Simulation summary

* Be2Ge2As3P (space group C2), (210) surface: r2SCAN γ_surf 1.02 J m-2
* orthorhombic Gd2W3O12 (gadolinium tungstate) (space group Pbcn): HSE06 calculated minimum vertical gap between the valence and conduction bands 6.24 eV
* orthorhombic Ti2Ir3Si4 (space group Cmce): r2SCAN atomic volume 14.4 Å³ per atom
* tetragonal RaInAlSe4 (space group P4/nbm): HSE06 calculated band gap 2.73 eV
* tetragonal TaAl2 (space group I41/amd): r2SCAN surface energy weighted by Wulff facet area fractions 1.422 J m-2, percentage area of the main crystallographic form in the equilibrium habit 93 %, degree of flatness of the equilibrium particle shape 1, elongation ratio of the Wulff shape 1, Wulff crystal sphericity 0.87, formation energy at a particle size of 5 nm -0.074 eV atom⁻¹
* rhombohedral Ba3(AsO4)2 (barium orthoarsenate) (space group R-3m): HSE06 calculated minimum vertical gap between the valence and conduction bands 6.54 eV, calculated band gap with SOC 6.31 eV, D_calc 5.55 g cm⁻³, energy relative to the most stable decomposition products -152 meV atom⁻¹ [lab value: density = 5.612 g/cm³ (trigonal)]
* tetragonal ZrIn2Ga (101) surface (space group I4/mmm): the study of adsorption in HSE06 (starting from r²SCAN's structures) H adsorption energy (HSE06) -0.095 eV
* orthorhombic HfZnAl (112) surface (space group Imma): r2SCAN γ_surf 1.90 J m-2
* wurtzstannite copper zinc tin sulfide: r2SCAN formation enthalpy -0.57 eV atom⁻¹ [lab value: Cu2ZnSnS4 (I-4): formation enthalpy = -467.6 kJ/mol]
* TiGe (space group Pnma), (210) surface: r2SCAN adsorption energy E_ads of F at the r2SCAN level -1.496 eV
* monoclinic Ti5Nb (space group Cm): r2SCAN bulk elastic modulus 114 GPa
* hexagonal ZrFe6Sn6 (0001) surface (space group P6/mmm): r2SCAN (remark: on (0001), C nearest to Sn, O to Fe, at a higher saddle than the lowest, with the bond at 1.24 Å) r2SCAN saddle-point energy for CO2 dissociation 1.09 eV
* orthorhombic Na3SF (001) surface (space group Pnma): r²SCAN+rVV10 (remark: perhaps lowered by a distortion) γ_surf 0.47 J m-2
* rhombohedral Th4C3 (space group R-3m): r²SCAN+D4 D_calc 10.48 g cm⁻³, energy relative to the most stable decomposition products 16 meV atom⁻¹, density of states at the Fermi energy 0.52 per eV per atom
* Ag16InAl15Se8S24 (space group P1), (1-32) surface: r2SCAN γ_surf 0.51 J m-2
* Ca16Bi31AsO64 (space group Cm): r²SCAN+rVV10 D_calc 7.21 g cm⁻³, cohesive energy 4.57 eV atom⁻¹